Calculated properties

formula	space group	system	theory	remark	result	observed
wurtzite CoO	P63mc	-	r²SCAN+U+rVV10	-	ρ 5.26 g/cm³	CoO (phase not stated): density 6.45 g/cm³ (cubic)
triclinic Fe2Li11N7	P1	-	r2SCAN	-	magnetization M 0.00 Bohr magnetons per atom	-
rhombohedral AlGaO3	R32	-	r2SCAN	-	theoretical direct gap Eg^dir 5.11 eV	AlGaO3 (alloy, R-3c): band gap 6.45 eV (film, XPS energy-loss onset)
rhombohedral NiKAsO4	R-3	-	PBE	-	magnetization M 0.00 Bohr magnetons per atom	-
orthorhombic MnNbB4	Pbam	-	r2SCAN	the magnetic order is undecided	magnetization M 0.00 Bohr magnetons per atom	-
Rb2CuVSe4	Fddd	-	r²SCAN+rVV10	-	ρ 4.35 g/cm³; energy relative to the most stable decomposition products -18 meV/atom; cohesive energy of the solid 3.76 eV per atom	-
ZnSnF6	R-3	gap: HSE06, wavelength: 589, thickness: 500	r²SCAN with independent particles and HSE06's gap	-	ε∞ (IPA) 2.15	-
orthorhombic Sn2RhEu	Cmcm	-	r2SCAN	-	G 35 GPa; Young's modulus (Y) 90 GPa	-
tetragonal CaHI	P4/nmm	-	r²SCAN+rVV10	-	theoretical smallest direct bandgap minus fundamental bandgap of an isolated layer 0.16 eV; monolayer ionization potential 6.81 eV; vacuum level difference across the freestanding monolayer 0.00 eV; theoretical ΔEg (free-standing 1L − bulk) 0.71 eV; total magnetic moment per area of an isolated single layer 0 μB per nm²	-
BaCu6P2	P4/mmm	-	r²SCAN+rVV10	-	formation energy from the elements -0.38 eV per atom	-
tetragonal Mn3BaLiN3	P4/nmm	-	r2SCAN	-	magnetization M 0.00 Bohr magnetons per atom	-
tetragonal VBO4	I41/amd	NM calculation	r2SCAN	-	average volume per atom 7.9 Å^3/atom	-
tetragonal Eu4CaO5	I4/m	-	r2SCAN	-	formation energy from the elements -3.04 eV per atom	-
orthorhombic Fe2Sr3SiO8	Pmc21	double counting: following, kelvin: 600	PBEsol+DMFT at 600 K, paramagnetic	-	theoretical paramagnetic-phase band gap from dynamical mean-field theory 2.5 eV; maximum persistent local magnetic moment along one axis in the paramagnetic state (DMFT) 4.6 Bohr magnetons; largest single-axis instantaneous local moment from dynamical mean-field theory 4.67 Bohr magnetons	-
hexagonal Ti2AsO	P63/mmc	-	PBE	-	formation energy from the elements -1.54 eV per atom	-
monoclinic AgTaRb2Po4	C2	-	r²SCAN+rVV10	-	magnetization M 0.00 Bohr magnetons per atom	-